DFT results

- orthorhombic Cs2MnSe2 (No. 72): r2SCAN magnetic moment 0.00 μB per atom
- SnBr2 (Pbcn): r2SCAN+rVV10 formation energy -0.79 eV per atom; vs lab value: SnBr2 (Pnma): formation enthalpy -61.5 kcal/mol, or -0.889 eV/atom
- tetragonal Tl2HgGeTe4 (No. 121), start: r²SCAN: G0W0 from r2SCAN least direct gap by G0W0 from r2SCAN 0.91 eV, excess of the least direct gap over the band gap by G0W0 from r2SCAN 0.36 eV
- Tl2Cu2SnS4 (Ibam): r2SCAN+rVV10 volume 22.4 Å³ per atom; vs lab value: volume 22.58 Å³/atom (175 K, diffraction)
- Rb2LiYSb2 (P-4m2): HSE06 calculated band gap 1.98 eV
- rhombohedral Al2PbAs2Se (No. 160): HSE06 calculated least direct gap 1.72 eV
- triclinic Rb2Li2GeO4 (No. 2): r2SCAN calculated least direct gap 4.36 eV
- orthorhombic Cu2SnTe3 (No. 44): r2SCAN formation energy -0.17 eV per atom; vs lab value: Cu2SnTe3 (phase not stated): formation enthalpy -118.7 kJ/mol (298 K, EMF)
- AlB2-type ScB2: PBE formation energy -0.84 eV per atom; vs lab value: formation enthalpy -307 kJ/mol (298 K, solute-solvent drop calorimetry)
- orthorhombic Lu3InS6 (No. 43): r2SCAN magnetic moment 0.00 μB per atom
- tetragonal BaSrCo2O5 (No. 123): r2SCAN+U formation energy -2.02 eV per atom
- tetragonal KYCo2O5 (No. 113): r2SCAN+U formation energy -2.05 eV per atom
- cubic NaBa2OsO6 (No. 225): r2SCAN largest atomic moment 0.44 μB, magnetisation 0.08 T, size of the spin polarisation at Fermi level 97 %, lead of parallel spins over the best other order 10 meV per magnetic atom; vs lab value: saturation moment per atom 0.02 μB (double perovskite)
- hexagonal TiNiZn (No. 194): PBE volume 13.6 Å³ per atom
- tetragonal Fe5Ru4Ge3 (No. 139): r2SCAN volume 12.8 Å³ per atom
- BiIrSe (R3): r2SCAN+rVV10 formation energy -0.32 eV per atom